Simulation summary

Q: What does Boltzmann equation in PET-OMat, on a structure that the potential relaxed and DFT didn't give for MgMnTe$_{2}$ (P$\bar{4}$m2) (temperature: 300) (remark: without scattering by spins)?
A: The lattice thermal conductivity along the b axis at room temperature from the Boltzmann transport equation with a machine-learning potential is 10.56 W/m·K and the lattice thermal conductivity κ$_{L}$ in the c direction at room temperature from the phonon BTE with a machine learning interatomic potential is 10.35 W/m·K.

Task: estimate the a learned potential, at 300 K with vibrations, on a structure that the potential relaxed and DFT didn't result for calcium nickel nitride (CaNiN) (P4$_{2}$/mmc).
Answer: MLIP atomic volume at room temperature with phonon contributions 14.94 A^3/atom
In experiments on it, the volume is 14.98 Å³/atom (diffraction).

Task: estimate the r2SCANh, of the electrons alone, at long wavelengths result for In$_{2}$AlP$_{3}$ (Imm2).
Answer: birefringence Δn 0.016 and index of refraction 2.873

Q: What does HSE06+D3 give for CuHgInTe$_{3}$ (Cc)?
A: The calculated E$_{g}$ is 0.74 eV.

Q: What does r2SCANh give for trisodium orthovanadate (Na$_{3}$VO$_{4}$) (Pmn2$_{1}$)?
A: The volume per atom is 14.6 A^3/atom.

Task: estimate the r2SCAN+U result for spinel zinc cobaltite(311) surface (no spin) (remark: may be polar).
Answer: E$_{surf}$ 2.25 J m-2

Task: estimate the r²SCAN result for LaYO3 (R3c).
Answer: r2SCAN-calculated ε$_{inf}$ 4.13

Task: estimate the PBEsol result for ScCoGe (Pnma).
Answer: density ρ 6.58 g/cm3, energy relative to the most stable decomposition products -60 meV atom⁻¹ and Fermi-level density of states 0.48 per eV per atom

Q: What does r2SCAN+rVV10 give for Co$_{4}$InAs$_{3}$ (P$\bar{6}$m2)?
A: The volume per atom is 14.3 A^3/atom.

Task: estimate the r2SCAN, with independent particles result for SnAs (Pm-3m).
Answer: optical constant k of the film at 193 nm 2.32, thin-film refractive index (n) at λ = 193 nm 0.66 and thickness for OD 3 at 193 nm 50 nm

Task: estimate the HSE06 result for Ga$_{2}$Si$_{2}$O$_{7}$ (P2$_{1}$/c).
Answer: κ$_{L}$ along the highest-κ$_{L}$ direction (BTE, HSE06, 300 K) 11.04 W/m·K

Task: estimate the ensemble Monte Carlo (on r2SCAN's valleys corrected by HSE06) result for Ca$_{2}$CdAs$_{2}$ (Cmc2$_{1}$).
Answer: electron drift velocity v$_{d}$ at E = 100 kV/cm 0.84 10⁷ cm/s